With M06-SX, we obtain for monoclinic Ac1 Na2 S4 Y1 [P2/m] (at 1.5 GPa) a calculated smallest direct gap of 3.661 eV.
Calculations on hexagonal Ge1 Mg1 S2 [P63mc] (on the lattice of MgSnS2) with hybrid DFT (HSE06) yield a calculated smallest direct gap of 2.680 eV.
Calculations on monoclinic Cd4 Ge1 O8 Sn1 [C2/m] (+1% biaxial strain in the (010) plane) with DFT (LDA) (remark: doubtful: the gap is so narrow that the bands may be crossed or inverted) yield a calculated smallest direct gap of 0.196 eV.
Calculations on Sb2GaN2As [P3m1] with HSEsol yield a calculated smallest direct gap of 1.199 eV, a shear modulus (Hill average) of 27.65 GPa, a Young's modulus (Hill average) of 75.15 GPa, an elastic constant C11 of 139.9 GPa, an elastic constant C12 of 120.3 GPa and an elastic constant C13 of 36.42 GPa.
Calculations on C40 chromium disilicide with DFT (LDA) yield a calculated smallest direct gap of 0.507 eV. Experimentally, it has a smallest direct gap of 0.67 eV (optical absorption).
With rev-vdW-DF2, we obtain for orthorhombic Hf3 O8 Pb1 [Immm] (-3% biaxial strain in the (001) plane) a calculated smallest direct gap of 1.639 eV.
Calculations on MgZn3Se3Te [P3m1] (+0.5% biaxial strain in the (11-20) plane) with TASK yield a calculated smallest direct gap of 1.884 eV.
With DD-r²SCANH, we obtain for MgZn4SSe4 [I-4m2] (+2% uniaxial strain along [001]) a calculated smallest direct gap of 3.155 eV.
Calculations on orthorhombic Au2 K1 P1 Se4 [I222] (at 4.5 GPa) with hybrid DFT (HSE06) yield a calculated smallest direct gap of 0.903 eV.
Calculations on alpha-Al4SiC4 (-0.75% biaxial strain in the (0001) plane) with GLLB-SC yield a calculated smallest direct gap of 3.024 eV. When unstrained Al4SiC4 (hexagonal wurtzite-type Al4SiC4, P63mc) is measured, the smallest direct gap is 3.2 eV (phase modulated spectroscopic ellipsometry).
With HISS+SOC, we obtain for Na2Ga2OSe3 [C2] (+1% uniaxial strain along [010]) a calculated smallest direct gap of 3.434 eV.
Calculations on trigonal O6 Sn2 Zr1 [P-31m] with DFT (LDA) yield a calculated smallest direct gap of 3.227 eV.
With DFT (r2SCAN), we obtain for rhombohedral Al2 Ga1 In2 P5 [R3m] a calculated smallest direct gap of 1.500 eV.
With r²SCAN+D3(BJ), we obtain for rhombohedral Al1 As1 S1 Zn1 [R3m] (+2% biaxial strain in the (10-10) plane) a calculated smallest direct gap of 1.549 eV.
With r²SCAN+D3(BJ), we obtain for rhombohedral Ga2 Se1 Te1 [R3m] (+3% biaxial strain in the (0001) plane, other dimensions held) a calculated smallest direct gap of 0.647 eV. In the lab, GaTe0.5Se0.5 (alloy, monoclinic, C2/m) shows a band gap of 1.8 eV (nanostructure, photoluminescence).
Calculations on rhombohedral Br1 Cl2 Rb1 [R-3m] with hybrid DFT (HSE06) yield a calculated smallest direct gap of 4.013 eV, a hole mass (harmonic mean over directions) of 2.307 m_e, a shear modulus (Hill average) of 3.71 GPa, a Young's modulus (Hill average) of 9.95 GPa, an elastic constant C11 of 14.19 GPa and an elastic constant C12 of 9.44 GPa.
Calculations on Al5As4Sb [I-4m2] with B3LYP yield a calculated smallest direct gap of 2.442 eV.
With HSE12, we obtain for trigonal Al3 As1 In1 Sb3 [P3m1] a calculated smallest direct gap of 0.497 eV.
Calculations on rhombohedral Cd1 Mg1 O2 [R3m] (at 8 GPa) with hybrid DFT (HSE06) yield a calculated smallest direct gap of 2.236 eV.
Calculations on orthorhombic As1 H2 Rb1 [Imm2] with HSE06@PBE yield a calculated smallest direct gap of 2.334 eV.
With GW (G0W0@LDA), we obtain for cubic SrSe (strontium selenide) [Fm-3m] (on the lattice of BaSe) a calculated smallest direct gap of 3.286 eV. In experiments on unstrained SrSe (NaCl type, Fm-3m), the smallest direct gap is 4.47 eV (single crystal, 2 K, direct gap at X point).
With HISS, we obtain for monoclinic B2 O9 S2 [C2] a calculated smallest direct gap of 10.60 eV.
Calculations on rhombohedral Ag1 Lu1 S1 Se1 [R-3m] (+3% biaxial strain in the (11-20) plane, other dimensions held) with HISS yield a calculated smallest direct gap of 2.572 eV.
With DD-RSH-CAM, we obtain for pyrochlore lutetium titanate a calculated smallest direct gap of 5.530 eV.